Simulation summary

compound  symmetry  case  functional  remark  result  expt.
MgCd₂ZnS₄  P3m1  neutral Cd on the Zn site, (0001)-oriented, in-plane biaxial strain of +0.5%, supercell size 32 atoms  HSE06@PBE  -  computed largest spacing between adjacent energy levels near the Fermi level 2.634 eV; computed gap between the highest occupied and lowest unoccupied levels 2.634 eV  -
Ta₄SeS  P4mm  P dopant on a S site, substituted fraction x = 1/4  PET-OMAD-S (machine-learned potential)  -  ΔE_sub 0.60 eV  -
VWCN  R3m  O dopant on a N site, 25% O substitution  r2SCAN+rVV10  -  DOS within ~0.4 eV of EF 0.492 states/eV per atom  -
Mg₃ZnS₄  Cmmm  neutral S monovacancy (next to 4 Mg and 2 Zn), 32-site supercell, all Δμ = 0 relative to the elemental phases  PBE  doubtful: it includes the strain energy of another functional's geometry  E_f 3.13 eV  -
TiRu2Al  P4/mmm  (110) surface, 8.5 Å film  r2SCAN  -  E_vac − EF 4.59 eV  -
Li2SbAsO6  R3  -  PBEsol  doubtful  harmonic mean of the directional hole effective masses 3.107 m0  -
Mg₃Cd₃Se₄S₂  Cm  -  PBE+D2  doubtful: it includes the strain energy of another functional's geometry  E_mix (ref. MgCdS₂ and MgCdSe₂, both P3m1) 1.431 meV per atom  -
SnO₂ (tin dioxide)  -  (001) thin film, thickness ≈ 8 Å, S substituted for the outermost O  PBE  -  ionization potential (IP) 6.58 eV  -
InGa₅Te₆  Cm  neutral In on the Ga site (site 2 of 5), calculated in a cell of 36 atoms  HSE06  -  computed largest spacing between adjacent energy levels near the Fermi level 1.154 eV; computed gap between the highest occupied and lowest unoccupied levels 1.154 eV  -
Ga₂TeSe  P3̄m1  two-dimensional structure, 1L nanosheet  PBE+D3(BJ)  doubtful  ionization potential (IP) 5.38 eV  -
MoReS₄  Pmma  neutral Mo on the Re site, 24-site supercell, all Δμ = 0 relative to the elemental phases  PBE+D3(BJ)  -  E_f -1.82 eV  -
Al4P3Sb  P1  -  r2SCAN  -  length of lattice vector a 3.988 angstrom; b-axis lattice constant 6.911 angstrom; c-axis lattice parameter 6.918 angstrom  -
Al₈Te₄SeS₃  -  neutral Al monovacancy (site 3 of 4) in a sheet, calculated in a cell of 32 atoms  r2SCAN  doubtful  net spin magnetisation per cell 0.333 μ_B; maximum spin magnetic moment on a single atom 0.071 μ_B  -
Cs₂Mg₂Cl₃I₃  Pm  -  PBEsol  -  average volume per atom 34.7 Å³ per atom  -
double perovskite La₂CoRuO₆  -  -  PBE  -  length of lattice vector a 5.550 angstrom; b-axis lattice constant 5.748 angstrom; c-axis lattice parameter 9.620 angstrom; mass per unit volume 7.063 g cm⁻³; mean distance to the closest neighbouring atom 2.102 angstrom; β angle of the conventional unit cell 125.1 degrees  a = 5.572, b = 5.629 Å (neutron powder diffraction, on the paper's own axes)
Al4SiO8  C2/m  -  MACE-MPA-0 (machine-learned potential)  -  average volume per atom 9.8 Å³ per atom  -